Computed values

r²SCAN+D4 run on orthorhombic AgNO2 [No. 44], +2.4% axial strain along [100] at fixed cross-section finished: calculated direct band gap = 1.841 eV
GW (G0W0@PBEsol) run on high quartz (O2Si), (0001) plane strained biaxially by +1.6% finished: calculated direct band gap = 8.929 eV; vs measured: unstrained O2Si (P42/mnm): optical gap = 8.75 eV (single crystal, 290 K, optical absorption threshold)
GW (G0W0@PBE) run on cubic O3SrTi [No. 221], +1.6% axial strain in the [111] direction finished: calculated direct band gap = 3.555 eV; vs measured: unstrained O3SrTi (cubic perovskite, Pm-3m): smallest direct gap = 3.77 eV (single crystal, 300 K, spectroscopic ellipsometry)
DFT-r2SCAN run on rhombohedral AgBiO2 [No. 166] finished: calculated direct band gap = 2.368 eV
DFT-PBE run on orthorhombic ordered Hf0.25Zr0.75O2 [No. 38] finished: calculated direct band gap = 4.246 eV
HSE06@PBE run on monoclinic AlAs5GaIn4P [No. 8] finished: calculated direct band gap = 0.820 eV
DFT-r2SCAN run on cubic Al4MgO8Zn [No. 216] finished: calculated direct band gap = 5.212 eV
optB88-vdW run on tetragonal NaNbO2S [No. 123], under an applied pressure of 15 GPa finished: calculated direct band gap = 0.928 eV
AM05 run on Cu3N [Pm-3m], -1.2% uniaxial strain along [001] finished: calculated direct band gap = 0.734 eV; vs measured: Cu3N (Pm-3m): smallest direct gap = 2.15 eV (film, deposited in pure N2 at 5.0 Pa, Tauc plot)
LDA (VWN) run on HfS4Sn, nanosheet finished: calculated direct band gap = 0.809 eV
DFT-HSE06 run on hexagonal ClK4P [No. 187] finished: calculated direct band gap = 1.181 eV
HSE06@PBE run on wurtzite GaP [P63mc], -1.5% biaxial strain in the (0001) plane finished: calculated direct band gap = 2.309 eV; vs measured: GaP (P63mc): band gap = 2.19 eV (nanostructure, film, 10 K, photoluminescence excitation)